In the lab, C12H10N2 (Pc) shows a volume of 10.05 Å³/atom (223 K, diffraction). With r2SCAN+rVV10, we obtain for C12H10N2 in Pc a V/N of 9.5 Å3/atom.
With r²SCAN, we obtain for ScSb2 in Pnma a shear modulus of 36.7 GPa, a Young's modulus E of 93.4 GPa, a Poisson ratio of 0.27, a ρ_calc of 6.47 g/cm3, a bulk modulus −V(∂P/∂V) of 68.5 GPa and a universal anisotropy of 0.23.
With r²SCAN, we obtain for tetragonal C1 Co1 Ni1 Y2 in #123 (remark: metallic, and in good metals electrons carry most of the heat) a ratio of bulk to shear moduli (K/G) of 1.93, a longitudinal wave velocity of 5.68 km/s, a shear wave velocity of 3.14 km/s, a Debye sound velocity vD of 3.50 km/s, a Debye temp. of 404 K and a theoretical minimum κL of 1.0 W/m·K.
With r2SCAN+U, we obtain for triclinic Co1 Mn5 O24 P6 in #1 a mean Bader effective charge QB of Co of 1.89 e, a mean Bader effective charge QB of Mn of 1.91 e, a mean Bader effective charge QB of P of 3.90 e and a mean Bader effective charge QB of O of -1.45 e.
Calculations on tetragonal Au1 Bi4 Pd1 in #140 with r2SCAN+rVV10 yield a density of states at the Fermi level with spin-orbit coupling of 0.40 per eV per atom.
With r2SCAN+rVV10, we obtain for monoclinic Ca3 Pd2 Sb4 in #12 a mean Bader effective charge QB of Ca of 1.39 e, a mean Bader effective charge QB of Pd of -0.65 e and a mean Bader effective charge QB of Sb of -0.72 e.
Calculations on triclinic Mg1 Mo1 O6 Sc2 in #1 with r2SCAN+U yield a ratio of bulk to shear moduli (K/G) of 2.20, a longitudinal wave velocity of 7.92 km/s, a shear wave velocity of 4.21 km/s, a Debye sound velocity vD of 4.71 km/s, a Debye temp. of 624 K and a theoretical minimum κL of 1.8 W/m·K.
Calculations on ZrMoSi in Pmmn with r²SCAN yield a zirconium 4d density of states at the Fermi energy per eV per zirconium atom of 0.59, a molybdenum 4d density of states at the Fermi energy per eV per molybdenum atom of 0.64 and a silicon 3p density of states at the Fermi energy per eV per silicon atom of 0.15.
Calculations on orthorhombic C1 Cl2 F3 I1 in #64 with r2SCAN+rVV10 yield a calculated min. direct gap of 2.44 eV and a calculated fundamental gap including spin–orbit effects of 2.44 eV.
With HSE, we obtain for triclinic Co1 Nb1 O7 Sr3 in #1 a calculated min. direct gap of 1.86 eV.
With r²SCAN, we obtain for orthorhombic As1 Nb12 Sn3 in #47 an As 4s orbital occupancy per atom of 1.5, an EF-referenced center of mass of the occupied As 4s partial DOS of -11.97 eV, an As 4p orbital occupancy per atom of 3.5 and an EF-referenced center of mass of the occupied As 4p partial DOS of -4.36 eV.
With r2SCAN+rVV10, we obtain for K2Ag2SnSe4 in P2/c a Sn 5p orbital occupancy per atom of 2.1, a Se 4p orbital occupancy per atom of 4.8 and a centre of gravity of the occupied Se 4p states with respect to the top of the valence band of -2.13 eV.
Calculations on hexagonal Co1 Nb2 Zn3 in #194 with r²SCAN yield a CIELAB lightness L* of 79, a CIELAB a* of 1, a b* coordinate in CIELAB colour space of 2 and a CIELAB chroma of 2.
Calculations on YCuGa6 in P4/mmm with r²SCAN yield a wavelength at the reflectance minimum of 560 nm and a R at the reflectance dip of 61 %.
With r2SCAN+rVV10, we obtain for CoSc6Br10 in P-1 an elastic constant C44 of 18.7 GPa, an elastic constant C55 of 17.9 GPa, an elastic constant C66 of 18.8 GPa, an elastic constant C14 of 0.1 GPa, an elastic constant C15 of -1.3 GPa and an elastic constant C16 of -2.1 GPa.
Calculations on monoclinic Cl4 Hg1 Rb2 in #11 with r2SCAN+rVV10 yield a hole effective mass along the b axis of 0.56 m_0 and an effective mass of holes at 7° to the c-axis of 37 m_0.
Calculations on monoclinic Rh1 Ru1 Te4 in #14 with r²SCAN yield an avg. Im ε_inter for λ from 800 to 2500 nm of 8.7.
Calculations on trigonal Cs1 Mo2 O8 Sc1 in #164 with r²SCAN yield a shear modulus of 19.2 GPa, a Young's modulus E of 47.3 GPa, a Poisson ratio of 0.23, a ρ_calc of 3.47 g/cm3, a bulk modulus −V(∂P/∂V) of 23.2 GPa and a universal anisotropy of 1.3.
With r²SCAN, we obtain for Ag2Te4O11 in P-1 an elastic constant C24 of 6.5 GPa, an elastic constant C25 of -2.0 GPa, an elastic constant C26 of -15.1 GPa, an elastic constant C34 of -6.4 GPa, an elastic constant C35 of 9.4 GPa and an elastic constant C36 of 0.4 GPa.
Calculations on monoclinic Ca2 Nb1 O6 Y1 in #12 with r2SCAN with spin–orbit coupling yield a r²SCAN energy gap with spin-orbit interaction of 3.77 eV.
With r2SCAN+rVV10 shifted to the HSE06 gap, we obtain for orthorhombic As3 Ba3 In1 in #62 a static index of refraction (electronic only) of 3.06, a high-frequency dielectric constant of 9.36, a n(589 nm) of 3.72, an optical birefringence (λ → ∞) of 0.108, a birefringence value (Δn) at λ = 589 nm of 0.238 and an optical absorption edge at 1 μm⁻¹ (direct transitions only) of 1.27 eV.
With r²SCAN, we obtain for orthorhombic Ga3 Ge1 Ru4 in #47 an average Bader volume per Ru atom of 15.9 Å³, an average Bader volume per Ga atom of 10.8 Å³ and an average Bader volume per Ge atom of 11.8 Å³.
Calculations on Sr9Sn3O2 in P-3m1 with r²SCAN yield a magnetic moment per atom of 0.00 Bohr magnetons per atom.
Calculations on trigonal I1 K1 O6 Ru1 in #149 with r²SCAN yield an absolute value of eQV_zz/h at the ruthenium nucleus of 163 MHz, a Ru NQR frequency ν_NQR (highest line) of 49.0 MHz, a zz component of the I electric-field-gradient tensor in its principal axis system of 7.21 ×10²¹ V/m², a (Vxx − Vyy)/Vzz at the I site of 0.00, an absolute value of eQV_zz/h at the iodine nucleus of 120 MHz and an I NQR frequency ν_NQR (highest line) of 36.0 MHz.